{"compound": "Ni3ZnB", "space_group": "Pm-3m", "method": "DFT-PBE", "formation energy [eV atom⁻¹]": -0.16}
{"compound": "PtMg2", "space_group": "Fm-3m", "method": "DFT-PBE", "formation energy [eV atom⁻¹]": -0.63, "experimental value": "PtMg2 (I4/mcm): formation enthalpy -196 kJ/mol (at 298 K, by solution calorimetry)"}